Lattice constant a: theory against experiment

### Zr6RuTe2 (P-62m)
| source | value | notes |
|---|---|---|
| measured | 7.82 Å | polycrystal, 295 K, synchrotron powder XRD |
| r2SCAN | 7.874 Å | calculated |

### ZrNi2Si2 (I4/mmm)
| source | value | notes |
|---|---|---|
| measured | 3.75 Å | diffraction |
| PBEsol | 3.732 Å | calculated |
| r2SCAN | 3.751 Å | calculated |

### B2 HfIr
| source | value | notes |
|---|---|---|
| measured | 3.21 Å | CsCl type |
| r2SCAN | 3.263 Å | calculated |

### B2 TlY
| source | value | notes |
|---|---|---|
| measured | 3.751 Å | diffraction |
| PBEsol | 3.736 Å | calculated |

### umangite (Cu3Se2)
| source | value | notes |
|---|---|---|
| measured | 6.402 Å | umangite, tetragonal |
| measured | 6.406 Å | Cu3Se2 type, tP10 |
| measured | 6.402 Å | umangite |
| PBE | 6.389 Å | calculated |
| r2SCAN | 6.331 Å | calculated |
| PBEsol | 6.238 Å | calculated |

### C15b ZrCu5
| source | value | notes |
|---|---|---|
| measured | 6.87 Å | - |
| r2SCAN | 6.825 Å | calculated |
| PBEsol | 6.796 Å | calculated |

### bixbyite Gd2O3
| source | value | notes |
|---|---|---|
| measured | 10.813 Å | - |
| measured | 10.812 Å | C-rare earth (bixbyite), not the stable form |
| measured | 10.8 Å | powder XRD |
| measured | 10.811 Å | 293 K, diffraction |
| HSE06 | 10.8 Å | calculated |
| PBEsol | 10.72 Å | calculated |
| r2SCAN | 10.8 Å | calculated |

### CsAgF3 perovskite
| source | value | notes |
|---|---|---|
| measured | 6.489 Å | diffraction |
| PBE | 6.544 Å | calculated |